PET-OMAD-S+D3(BJ) (machine-learned potential) predicts that a (11-20)-oriented K2CdZnBi2 surface [P-6m2] (9.6 Å thick film) has a surface energy of 0.59 J/m^2.
TPSS predicts that Hf3Ti5Si8 [Pm] has a density of states within about 0.4 eV of the Fermi energy of 0.355 states/eV per atom.
PET-MAD-S 1.6 (machine-learned potential) gives a (11-20)-oriented WSiC2 surface [P6_3mc] (6.2 Å thick film) a surface energy of 2.28 J/m^2.
DFT (PBEsol) predicts that arsenic at the silicon position (As(Si)) (site 1 of 7) in SnSi7 [P3m1] (1/28 substitution) has a density of states within about 0.4 eV of the Fermi energy of 0.149 states/eV per atom.
PET-OMAD-S (machine-learned potential) gives Y2InGa3N6 [P31m] a bulk modulus B0 of 137 GPa.
PBE+D3 gives a neutral aluminum vacancy defect (Vac(Al)) (site 2 of 2) in InAl2P3 [P3m1] (supercell size: 24 atoms) (remark: doubtful) a cell spin magnetic moment of 1.072 μB.
hybrid DFT (HSE06) gives a (110)-oriented 3C-SiC surface [F-43m] (H-capped slab of thickness 4.6 Å) a theoretical bandgap of 3.75 eV. Experimentally, bulk SiC (3C, F-43m) has a band gap of 2.3 eV (indirect).
PBE+D3 gives Cd2SSe [R-3m] a density of states within about 0.4 eV of the Fermi energy of 0.115 states/eV per atom.
DFT-LDA predicts that Pb2Ge2S3Te3 [Cm] has a theoretical density of 6.895 g/cm3, a mean distance to the closest neighbouring atom of 2.612 Å, a lattice parameter a of 19.66 Å, a lattice constant b of 3.733 Å, a lattice constant c of 6.957 Å and a conventional-cell β of 101.5 °.
DFT-LDA predicts that CaSn3Te4 [Pm-3m] (remark: doubtful) has a mixing energy relative to SnTe and CaTe in the Fm-3m structure of 12.76 meV per atom.
AM05 predicts that neutral antisite arsenic on the niobium sublattice (As(Nb)) (site 2 of 3) in Nb4AsP3 [C2] (supercell size: 32 atoms) has a density of states within about 0.4 eV of the Fermi energy of 0.374 states/eV per atom.
SCAN gives magnesium at the lithium position (Mg(Li)) in RbLi2H3 [P-3m1] (1/8 substitution) (remark: doubtful: it includes the strain energy of another functional's geometry) an energy of substitution of 1.09 eV.
DFT (PBE) gives a (11-20)-oriented Sc2CSe surface [P3m1] (7.6 Å thick film) an electron affinity (EA) of 2.63 eV.
Stillinger-Weber (force field) predicts that a (11-20)-oriented Cd2HgS2Te surface [P3m1] (8.6 Å thick film) has a surface energy of 0.67 J/m^2.
MACE-MPA-0+D3(BJ) (machine-learned potential) predicts that Na2BaMgP2O8 [P-3] has a V/N of 12.3 A^3/atom. As measured, Na2BaMgP2O8 (P-3) has a volume of 12.17 Å³/atom (diffraction).
PET-OMat-S (machine-learned potential) predicts that a (11-20)-oriented Ga3AsSb2 surface [P3m1] (4.2 Å thick film) has a surface energy of 0.37 J/m^2.
DFT (PBEsol) gives Sc3In2N5 [C2/m] (remark: doubtful) a hole conductivity effective mass (directional harmonic mean) of 0.508 m_0.
DFT (PBEsol) gives a neutral aluminum vacancy defect (Vac(Al)) (site 1 of 4) in InAl4P3As2 [R3m] (40-atom simulation cell, with respect to the elemental phases) (remark: doubtful: it includes the strain energy of another functional's geometry) a formation energy of 4.03 eV.
RPBE+D3 gives InGaAl3P2As3 [Cm] (remark: doubtful: it includes the strain energy of another functional's geometry) a heat of formation of -0.45 eV atom⁻¹.
r2SCAN+rVV10 gives WMoSe4 [Pmma] (remark: doubtful) a conduction-band effective mass of 0.66 m_0.
DFT (PBEsol) predicts that a neutral Si-on-Ge antisite in GeSi3 [C2] (24-atom cell) has a mean radial displacement of the defect's first coordination shell (positive outward) of -0.034 Å and a max. displacement of host atoms of 0.043 Å.
r2SCAN+D4 gives ZnSe [P4/nmm] a V/N of 22.6 A^3/atom. When ZnSe (F-43m) is measured, the volume is 22.55 Å³/atom (diffraction).
DFT (r2SCAN) gives L10 PdPt [P4/mmm] a lattice parameter a of 2.768 Å and a lattice constant c of 3.930 Å.
DFT (PBEsol) predicts that C54 TiSi2 [Fddd] (remark: doubtful: it includes the strain energy of another functional's geometry) has a heat of formation of -0.67 eV atom⁻¹. Measurements on it find a formation enthalpy of -160 kJ/mol (mass spectrometry).
PW91 gives tetrataenite (NiFe) a magnetic moment of 1.62 μB per atom. In the lab, Fe0.5Ni0.5 (alloy, Fm-3m) shows a saturation moment per atom of 1.65 μB (magnetisation).
DFT (PBEsol) predicts that neutral antisite titanium on the niobium sublattice (Ti(Nb)) in TiNbCN [P-1] (supercell size: 32 atoms) has a density of states within about 0.4 eV of the Fermi energy of 0.346 states/eV per atom.
WC gives a (001)-oriented CuZr2 surface [I4/mmm] (22.1 Å thick film) (remark: doubtful: it includes the strain energy of another functional's geometry) a surface energy of 2.30 J/m^2.
r2SCAN+D3(BJ) predicts that lead at the indium position (Pb(In)) (site 4 of 4) in In2GaP2As [P3m1] (1/12 substitution) (remark: doubtful) has a cell spin magnetic moment of 0.375 μB and a maximum site-projected spin moment of 0.047 μB.
DFT (PBEsol) predicts that a (100)-oriented InGaN2 surface [Pmn2_1] (5.0 Å thick film) has a surface energy of 1.56 J/m^2.
DFT (PBEsol) predicts that zinc-blende InN has a V/N of 15.4 A^3/atom. In the lab, InN (P63mc) shows a volume of 15.39 Å³/atom (diffraction).
PBE+D3(BJ) gives a (110)-oriented Li2SiO3 surface [Cmc2_1] (13.7 Å thick film) (remark: doubtful: it includes the strain energy of another functional's geometry) a surface energy of 1.82 J/m^2.
DFT (PBEsol) gives a (11-20)-oriented ScZnInO4 surface [R3m] (6.9 Å thick film) an electron affinity (EA) of 3.65 eV.